Simulation summary

## Ge₃Ni₂Pt₂Si (Pm, monoclinic), +3% biaxial strain in the (001) plane
r2SCAN+rVV10 results
N(E) within ~0.2 eV of EF: 0.284 states/eV per atom

## S₃SeSnTi (P3m1, trigonal)
r2SCAN+rVV10 results
remark: doubtful: the gap is so narrow that the bands may be inverted
hole eff. mass (directional harmonic avg.): 0.175 m_0

## AlAsBN (R3m, rhombohedral)
DFT-PBE results
calculated VBM–CBM gap: 0.27 eV

## TiCoNiSi6 (P3m1)
SevenNet-0 (machine-learned potential) results
lowest Γ-point phonon frequency excluding acoustic modes (imaginary reported as negative): 87.15 1/cm

## GaP₃Sc₂ (P6̄m2, hexagonal)
MACE-MPA-0 (machine-learned potential) results
mean atomic volume: 18.5 A^3/atom

## B1 silver(I) chloride
DFT-r2SCAN results
mean atomic volume: 21.3 A^3/atom
observed: volume = 21.33 Å³/atom (diffraction)

## caesium sulfide (P4₂/mnm, tetragonal)
r2SCAN+D3(BJ) results
calculated VBM–CBM gap: 1.35 eV

## PTO (Amm2, orthorhombic), -2% biaxial strain in the (001) plane
GW (G0W0 from PBE) results
calculated VBM–CBM gap: 3.95 eV

## P₂TaV (C2, monoclinic)
DFT-r2SCAN results
mean atomic volume: 14.6 A^3/atom

## HfN₃WZr (P3m1, trigonal)
DFT-PBE results
formation enthalpy: -1.08 eV atom⁻¹

## HfO₈Si₂Zr (I4̄, tetragonal), -2% uniaxial strain along [001]
DFT-PBEsol results
ΔE vs. the undeformed cell: 3.686 meV per atom
stress along the uniaxial loading direction (positive for tension): -5.959 GPa

## Co₇GeSi (P3m1, trigonal)
MACE-MPA-0 (machine-learned potential) results
lowest Γ-point phonon frequency excluding acoustic modes (imaginary reported as negative): 92.57 1/cm

## germania (Fm3̄m, cubic)
DFT-PBE results
remark: doubtful
N(E) within ~0.2 eV of EF: 0.042 states/eV per atom

## As₃In₇P₄ (R3m, rhombohedral)
GFN1-xTB (tight binding) results
lowest Γ-point phonon frequency excluding acoustic modes (imaginary reported as negative): 20.67 1/cm

## Mg₃O₇Ti₂ (Cmc2₁, orthorhombic), +1.2% biaxial strain in the (001) plane
DFT-PBEsol results
hole eff. mass (directional harmonic avg.): 1.012 m_0
ΔE vs. the undeformed cell: 2.408 meV per atom
average in-plane stress (tensile positive): 3.435 GPa

## CN₂Nb₂Ta (P3m1, trigonal)
r2SCAN+rVV10 results
N(E) within ~0.2 eV of EF: 0.382 states/eV per atom

## Al₃CoPtRh (P4mm, tetragonal)
PET-OMat-S (machine-learned potential) results
remark: without LO-TO splitting
highest optical phonon frequency at Γ: 384 1/cm

## SSeW, sheet, on the lattice of PtSSe
DFT-PBE results
remark: doubtful
N(E) within ~0.2 eV of EF: 0.452 states/eV per atom

## F₂O₄TeZr (Pmmm, orthorhombic)
PET-OMAD-S (machine-learned potential) results
mean atomic volume: 16.7 A^3/atom

## HfNb₂O₆ (I4/mmm, tetragonal)
DFT-PBEsol results
formation enthalpy: -2.83 eV atom⁻¹

## pyrochlore La2Ti2O7 (Fd-3m), +2% biaxial strain in the (110) plane
PET-MAD-S 1.6+D3(BJ) (machine-learned potential) results
mean atomic volume: 13.1 A^3/atom
observed: unstrained La2Ti2O7 (P21): volume = 12.65 Å³/atom (diffraction)

## AlAs₄BGa₂ (P3m1, trigonal)
GFN1-xTB (tight binding) results
remark: without LO-TO splitting
highest optical phonon frequency at Γ: 598 1/cm

## Se₃TeW₂, sheet
DFT-PBE results
lowest Γ-point phonon frequency excluding acoustic modes (imaginary reported as negative): 86.77 1/cm

## Mn3PtCo2Sb3 (P3m1)
DFT-PBEsol results
magnetic moment per atom: 1.12 μ_B/atom